1. InGa3Al4N8 (P3m1), +2.25% [0001] uniaxial strain, lateral dimensions fixed: DFT-HSE06 theoretical electronic band gap 2.39 eV
2. TiIr2 (Cmcm): DFT (LDA) theoretical electronic band gap 0.00 eV
3. Co5Ni3Pt2 (Amm2): DFT-r2SCAN theoretical electronic band gap 0.00 eV
4. NaYbSe2 (P63/mmc): LAK (remark: 4f levels left out) theoretical electronic band gap 2.54 eV; vs experiment: NaYbSe2 (R-3m): band gap = 1.9 eV (optical absorption)
5. Ti2CoAl3 (Cmmm): DFT (LDA) theoretical electronic band gap 0.00 eV
6. Au2HgSnS2Te2 (Fmm2): DFT-HSE06 theoretical electronic band gap 0.23 eV
7. CsCrTe2 (R3m), +1% biaxial strain in the (0001) plane, other dimensions held: PBEsol+DMFT theoretical electronic band gap 0.78 eV
8. CdHg2ZnTe4 (R3m), lattice parameters set to MgHg2ZnTe4 values: DFT-HSE06 theoretical electronic band gap 0.73 eV
9. ScInSi2O7 (Imma), -3% biaxial strain in the (001) plane, other dimensions held: HSE12s theoretical electronic band gap 5.35 eV
10. Sn3SeTe2 (Immm), lattice parameters set to Ge3SeTe2 values: DFT-r2SCAN theoretical electronic band gap 0.00 eV
11. MgY2Se4 (Fmm2): B3PW91 (remark: doubtful: a label or description may not fit the structure that was computed) theoretical electronic band gap 0.84 eV
12. SrPbCl6 (R-3m), lattice parameters set to SrPtCl6 values: HSE06+D3 (remark: doubtful: it relaxed to a cell whose proportions differ from the given one's by over 8%) theoretical electronic band gap 1.61 eV
13. C2H6N10O2 (P-1), under 3 GPa: GW (G0W0 from HSE06) theoretical electronic band gap 5.91 eV
14. Ag2ZnGeSe4 (I-42m): HSEsol theoretical electronic band gap 0.69 eV
15. Cu6PbO8 (Fm-3m), at 6 GPa: DFT-r2SCAN theoretical electronic band gap 0.00 eV
16. C15Bi2O15W3 (P-1), under 1 GPa: vdW-DF3-opt2 (remark: doubtful: the cell isn't fully relaxed) theoretical electronic band gap 1.96 eV
17. Ti2V2C3 (R3m): WC theoretical electronic band gap 0.00 eV
18. Au4CuIn4 (I-42m): DFT-PBEsol theoretical electronic band gap 0.00 eV
19. RhNiAgTi3 (Amm2), on the lattice of RhNiAgAl3: DFT-PBEsol theoretical electronic band gap 0.00 eV
20. Sn4S6SeTe (R3m), shear strain of +1.8% between the [11-20] and [0001] directions: DFT-HSE06 theoretical electronic band gap 1.03 eV
21. MgSc2GeN4 (I-42m), -1.5% uniaxial deformation along [100]: DFT-HSE06 theoretical electronic band gap 3.99 eV
22. Ca2NbO3 (C2/m): DFT-HSE06 (remark: doubtful: a missing or small moment may come from starting with too little spin, or none) theoretical electronic band gap 0.00 eV
23. AgC6F5 (Cmcm), +1.12% shear strain between [001] and [100]: r2SCAN-L theoretical electronic band gap 3.09 eV
24. Nb7Co6 (R-3m), under 8 GPa: DFT-r2SCAN theoretical electronic band gap 0.00 eV
25. CdAl4P4Se (R3m): DFT-HSE06 theoretical electronic band gap 2.28 eV
26. BaSrMg2Si2 (P4mm): DFT-HSE06 theoretical electronic band gap 0.00 eV
27. Ag2CdSnTe4 (I-42m), -2% uniaxial deformation along [001]: M11 theoretical electronic band gap 4.50 eV
28. K5CuAs2 (R-3m): WC theoretical electronic band gap 0.59 eV
29. InGa5Sb3As3 (Pmm2): MS1 theoretical electronic band gap 0.00 eV
30. Sr2MgH6 (P-3m1), +1% uniaxial deformation along [11-20]: DFT-r2SCAN theoretical electronic band gap 3.25 eV
31. SbB4N5 (I-4): DFT-HSE06 theoretical electronic band gap 0.82 eV
32. RhCu2Al4 (C2/m): DFT-HSE06 theoretical electronic band gap 0.00 eV